DFT results

VBr3 [No. 12], ferromagnetic (001) planes stacked antiferromagnetically / r²SCAN+D3(BJ) / V/N 27.1 Å3/atom
Ag2InSbSe4 [No. 39] / DFT (PBEsol) / V/N 27.5 Å3/atom
WPd2Pt [I4/mmm], +1.5% biaxial strain in the (001) plane / EAM (force field) / V/N 15.8 Å3/atom
Mg3MnO4 [No. 65] / HSE06 hybrid DFT / V/N 9.7 Å3/atom
Sc3Ga [No. 139] / SevenNet-0 (machine-learned potential) (remark: doubtful: it relaxed to a cell whose proportions differ from the given one's by over 8%) / V/N 21.3 Å3/atom
Rh2Ni3 [Immm], +1.5% biaxial strain in the (001) plane / DFT (PBEsol) / V/N 11.9 Å3/atom
NaLiRaSnSe4 [I-4], -1.6% biaxial strain in the (001) plane / r2SCAN meta-GGA / V/N 29.0 Å3/atom
Cd2HgZn2Te5 [No. 160] / r2SCAN meta-GGA / V/N 32.6 Å3/atom
R-Nb2O5 [No. 12], (100) in-plane biaxial strain of +0.75% / r2SCAN meta-GGA / V/N 14.1 Å3/atom; vs observed: unstrained Nb2O5 (C2/m): volume 14.64 Å³/atom (diffraction)
Be2Ge2PSbAs2 [No. 1], P1 configuration, 67% heteroatomic pairs / MACE-MPA-0 (machine-learned potential) / V/N 20.8 Å3/atom
Au8Ag [No. 139], under uniaxial strain of +1% in the [110] direction / EAM (force field) / V/N 17.2 Å3/atom
orthorhombic InVO4, (001) in-plane biaxial strain of +1% / PET-MAD-S 1.6 (machine-learned potential) / V/N 13.8 Å3/atom; vs observed: unstrained InVO4 (Cmcm): volume 13.53 Å³/atom (diffraction)
Ba2CuO3 [Immm] / PET-OMAD-S (machine-learned potential) / V/N 16.7 Å3/atom
PbPtN [No. 131] / DFT-LDA / V/N 18.6 Å3/atom
FeN3O3Br [No. 186], pressure: 3 GPa / r²SCAN+D3(BJ) / V/N 14.9 Å3/atom
SrAuAg [No. 12] / SevenNet-l3i5 (machine-learned potential) / V/N 26.0 Å3/atom
Fe5Ga7 [No. 107] / r2SCAN meta-GGA / V/N 15.3 Å3/atom
YGa3 [I4/mmm] / DFT (PBEsol) / V/N 19.1 Å3/atom
ZnTiF6 [No. 225], pressure: 12 GPa / AM05 / V/N 13.3 Å3/atom
B2 VRu, pressure: 12 GPa / vdW-DF-cx / V/N 12.8 Å3/atom; vs observed: VRu (Pm-3m) at ambient pressure: volume 13.37 Å³/atom (diffraction)
Rb2NaBi [P63/mmc] / r²SCAN+D4 / V/N 43.2 Å3/atom
SrCaMg2Ag4 [Pmm2], -1.2% biaxial strain in the (010) plane / PET-MAD-S 1.6 (machine-learned potential) / V/N 24.3 Å3/atom
Li2Au2SeS [No. 12] / PET-MAD-S 1.6 (machine-learned potential) / V/N 23.6 Å3/atom
Ba2CaTaO6 [C2/m] / DFT (PBEsol) / V/N 15.1 Å3/atom